- Y3Cu2In3 (space group P-62m), (10-10) surface, 6.5 Å film: r²SCAN avg. NN distance r_NN 2.802 Å, vertical distance between the film's topmost and bottommost nuclei 4.960 Å, minimum distance between any two atoms 2.694 Å
- monoclinic LaAs5 (space group #11), neutral arsenic vacancy (3-fold site), 36-atom cell: HSE computed gap between the highest occupied and lowest unoccupied levels 0.000 eV
- cubic NiIr7 (space group #225), substitutional manganese on the iridium site (next to 12 Ir), 1 in 28: HSE12s (remark: doubtful: the run may have ended in a false, metastable or unconverged electronic or spin state) density of states within about 0.4 eV of the Fermi energy 0.540 states/eV per atom, spin polarisation near the Fermi level -8.15 %, cell spin magnetic moment 13.12 Bohr magnetons, max. atomic spin moment m_s 4.306 Bohr magnetons
- Ba2YS3, (010) film, about 13 Å thick (on the ordered crystal's own axes): HSE density of states within about 0.2 eV of the Fermi energy 0.334 states/eV per atom
- orthorhombic ordered Ba0.5Sr0.5NiZnGe2 (space group #21): r²SCAN formation enthalpy -0.41 eV atom⁻¹
- orthorhombic Bi2In5Te (space group #42), neutral indium vacancy (next to 4 In and 1 Te), 32-atom cell: HSE density of states within about 0.4 eV of the Fermi energy 0.367 states/eV per atom
- (100) tetragonal PdFeYSi2 surface (space group #119), 7.9 Å film: HSE net magnetic moment μ 0.47 Bohr magnetons per atom
- hexagonal TaGe2 (tantalum digermanide) (space group #180): GGA-PBEsol density of states within about 0.2 eV of the Fermi energy 0.387 states/eV per atom
- orthorhombic platinum silicide (space group #62), substitutional gallium on the silicon site, 12.5% Ga: r²SCAN unit-cell edge length a 5.611 Å, b-axis lattice constant 3.600 Å, unit-cell parameter c 6.004 Å, mean dopant–neighbour distance over the 8 closest atoms 2.655 Å, relative change in volume per atom 0.427 %
- orthorhombic Sn2ZnAg6 (space group #71), neutral zinc-on-silver antisite (11-fold site), 27-atom cell: GGA-PBEsol density of states within about 0.4 eV of the Fermi energy 0.309 states/eV per atom
- trigonal Sn8Cu7Au (space group #164), neutral tin vacancy (site 2 of 4), 48-atom cell, from the pure elements: GGA-PBEsol E_form 1.83 eV
- CrPt2Ni (space group I-4m2), Au substituting for Ni, 1 in 8: r²SCAN density of states within about 0.4 eV of the Fermi energy 0.993 states/eV per atom, spin polarisation near the Fermi level -14.52 %, cell spin magnetic moment 4.197 Bohr magnetons, max. atomic spin moment m_s 3.112 Bohr magnetons
- InGa3P3Sb (space group Pm), neutral Ga-on-In antisite, 32-atom cell: GGA-PBEsol computed gap between the highest occupied and lowest unoccupied levels 0.000 eV
- trigonal ordered W0.5Mo0.5SSe (space group #156), substitutional antimony on the selenium site (next to 3 Mo), 1 in 8: HSE06+D3(BJ) computed largest energy gap near the Fermi level 1.133 eV, computed gap between the highest occupied and lowest unoccupied levels 0.000 eV [measured: W0.5Mo0.5SSe (alloy, P63/mmc): optical gap = 1.74 eV (nanostructure, UV-Vis absorbance)]
- hexagonal Zr5Sb3As (space group #193), substitutional phosphorus on the antimony site, 1 in 12: r²SCAN unit-cell edge length a 8.594 Å, unit-cell parameter c 5.916 Å, mean dopant–neighbour distance over the 13 closest atoms 3.139 Å, relative change in volume per atom -1.305 %
- trigonal HgIr2O6 (space group #162), neutral oxygen self-interstitial, 27-atom cell: r²SCAN displacement d_max of the most displaced host atom 0.773 Å